Simulation summary

We ran DFT-r2SCAN on L12 GaFe3 (under uniaxial strain of -1% in the [110] direction) and found that its atomic volume is 12 Å^3/atom. In experiments on unstrained GaFe3 (Pm-3m), the volume is 12.45 Å³/atom (diffraction).
We ran DFT-r2SCAN on β-CuRbC2 and found that its atomic volume is 25 Å^3/atom. In the lab, it shows a volume of 24.47 Å³/atom (diffraction).